Within PBEsol, TiMoCo in Ima2 ((100)-plane biaxial strain: +2.4%, cell clamped out of plane) is found to have a density of states within about 0.2 eV of the Fermi level of 1.111 states/eV per atom, an energy relative to the unstrained cell of 23.57 meV/atom and a mean in-plane stress, positive in tension of 10.79 GPa. TaWNi6 in P-6m2 was studied in PBEsol, where its density of states within about 0.2 eV of the Fermi level equals 0.622 states/eV per atom. Within PBEsol, PtCo3SnS2 in R-3m (+1.6% [0001] uniaxial strain, lateral dimensions fixed) (remark: doubtful) is found to have a density of states within about 0.2 eV of the Fermi level of 0.810 states/eV per atom and a spin polarisation near the Fermi level of -12.61 %. GeHgSTe in P4/mmm was studied in PBE, where its density of states within about 0.2 eV of the Fermi level equals 0.256 states/eV per atom. Within PBEsol, AlAg3 in Pm-3m is found to have a density of states within about 0.2 eV of the Fermi level of 0.291 states/eV per atom and a mean Fermi velocity of 12.03 10⁵ m/s. Within r2SCAN, TiMoCo2 in Fm-3m is found to have a density of states within about 0.2 eV of the Fermi level of 0.589 states/eV per atom, a mean Fermi velocity of 3.449 10⁵ m/s, a spin polarisation near the Fermi level of 51.53 % and a largest spin moment on one atom of 1.650 μB. AgIn in P4/mmm (under biaxial strain of +1% in the (100) plane) was studied in r2SCAN+D3(BJ), where its density of states within about 0.2 eV of the Fermi level equals 0.314 states/eV per atom and its mean Fermi velocity equals 12.37 10⁵ m/s. MnCo3 in P4/mmm ((001)-plane biaxial strain: +2%, cell clamped out of plane) was studied in PBE, where its density of states within about 0.2 eV of the Fermi level equals 1.009 states/eV per atom, its mean Fermi velocity equals 2.148 10⁵ m/s, its spin polarisation near the Fermi level equals -64.44 %, its largest spin moment on one atom equals 3.219 μB, its energy relative to the unstrained cell equals 11.05 meV/atom and its mean in-plane stress, positive in tension equals 7.278 GPa. Experiment gives unstrained Co0.75Mn0.25 (alloy, Fm-3m) an ordered moment of 0.6 μB (for Co, average moment).